Computed values

PBE+D3(BJ) run on ordered ZnS0.5Se0.5 (Pmn21), (010) biaxial strain, ε = -0.8% finished: volume = 20.8 Å³ per atom
r²SCAN run on Bi2Ag2Au (Cmce), pressurized to 0.5 GPa finished: volume = 23.4 Å³ per atom
PET-OMat-S (machine-learned potential) run on SnCu2Pd (P-6m2) finished: volume = 17.2 Å³ per atom
GGA-PBEsol run on rock-salt ZrC (Fm-3m) finished: volume = 12.7 Å³ per atom [measured: volume 12.98 Å³/atom (298 K, diffraction)]
GGA-PBE run on WBa3S6 (Fm-3m), pressurized to 6 GPa finished: volume = 26.5 Å³ per atom
EAM (force field) run on Au (Fm-3m), at 2 GPa finished: volume = 16.8 Å³ per atom [measured: Au (Fm-3m) at ambient pressure: volume 16.88 Å³/atom (293 K, diffraction)]
GGA-PBEsol run on ZrW2 (Fd-3m), +1.2% uniaxial strain along [111] finished: volume = 18.2 Å³ per atom [measured: unstrained ZrW2 (Fd-3m): volume 18.36 Å³/atom (diffraction)]
GGA-PBE run on ZrMoS5 (Pm), at 4 GPa finished: volume = 21.5 Å³ per atom
SevenNet-0+D3(BJ) (machine-learned potential) run on Sc2AsPO8 (I-4m2) finished: volume = 11.2 Å³ per atom
GGA-PBE run on KH2PO3S (Cm) finished: volume = 15.2 Å³ per atom [measured: volume 14.40 Å³/atom (293 K, diffraction)]
SCAN run on ordered Hf0.5Zr0.5O2 (P-4m2) finished: volume = 11.1 Å³ per atom
PET-OMAD-S (machine-learned potential) run on PtH4 (I41md), +1% biaxial strain in the (001) plane finished: volume = 7.9 Å³ per atom
MACE-MPA-0 (machine-learned potential) run on Cu5Ca (P6/mmm) finished: volume = 15.4 Å³ per atom
r²SCAN run on ordered Sc0.25Al0.75N (Cm), (100) biaxial strain, ε = +2% finished: volume = 11.5 Å³ per atom
GGA-PBEsol run on Ti2TaHfO8 (Pmmm), (001) biaxial strain, ε = -0.5% finished: volume = 11.2 Å³ per atom
BLYP run on Sn4Ru6YLa (P6/mmm) finished: volume = 21.2 Å³ per atom
rigid-ion Morse (force field) run on ordered Sn0.75Si0.25O2 (R-3) finished: volume = 10.3 Å³ per atom
PET-OMat-S (machine-learned potential) run on lanthanum orthotantalate (LaTaO4) (P-4m2) finished: volume = 12.7 Å³ per atom [measured: LaTaO4 (Cmc21): volume 13.70 Å³/atom (diffraction)]
SevenNet-0 (machine-learned potential) run on dinickel germanide (Ni2Ge) (P63/mmc) finished: volume = 11.9 Å³ per atom
GGA-PBE run on TiNb2TaC4 (P2/m) finished: volume = 11.0 Å³ per atom
GGA-PBE run on Ni3GeSi2 (Pmm2), +2% biaxial strain in the (001) plane finished: volume = 12.7 Å³ per atom
rigid-ion Morse (force field) run on ScZnAlO4 (R3m), -1.2% biaxial strain in the (0001) plane finished: volume = 10.5 Å³ per atom
GGA-PBEsol run on SnIn2Ag9 (P-3m1) finished: volume = 17.9 Å³ per atom
MEAM (force field) run on Ni3Co3FeMn (P4mm), ε_[110] = +2%, uniaxial finished: volume = 11.3 Å³ per atom